MACE-MPA-0+D3(BJ) (machine-learned potential) predicts that cotunnite HfO2 (Pnma) (+1% biaxial strain in the (010) plane) has a volume of 10.0 Å³ per atom. Measurements on unstrained HfO2 (P21/c) find a volume of 11.53 Å³/atom (diffraction). MACE-MPA-0 (machine-learned potential) gives Ta₂W₂C₃N (Fmm2) a lowest Γ-point phonon frequency excluding acoustic modes (imaginary reported as negative) of 116.8 1/cm. HSE gives ordered Ga₀.₅In₀.₅N (P3m1) a computed minimum direct energy gap of 1.257 eV. Experiment gives Ga0.5In0.5N (alloy, wurtzite, P63mc) a band gap of 1.75 eV (film, 295 K, optical absorption). MACE-MPA-0 (machine-learned potential) predicts that In₃Cu₅O₄ (Pm) has a formation energy of -0.52 eV/atom. DFT-LDA gives MnFePtNi (Pmmm) (uniaxial [100] strain of +3%) a magnetic moment per atom of 1.60 Bohr magnetons per atom. PET-OMat-S+D3(BJ) (machine-learned potential) predicts that rock salt RbBr has a formation energy of -2.00 eV/atom. In experiments on RbBr (Fm-3m), the formation enthalpy is -389 kJ/mol (298 K). rev-vdW-DF2 predicts that WReSe₄ (P6̄m2) has a volume of 20.4 Å³ per atom. GGA-PBEsol gives CuCl (P4/nmm) a ρ_calc of 4.291 g/cm3, an average nearest-neighbor distance of 2.369 Å, an a of 3.699 Å, a lattice parameter c of 5.599 Å and a minimum nearest-neighbour distance for Cu of 2.369 Å. As measured, CuCl (nantokite, F-43m) has a density of 4.14 g/cm³ (measured specific gravity).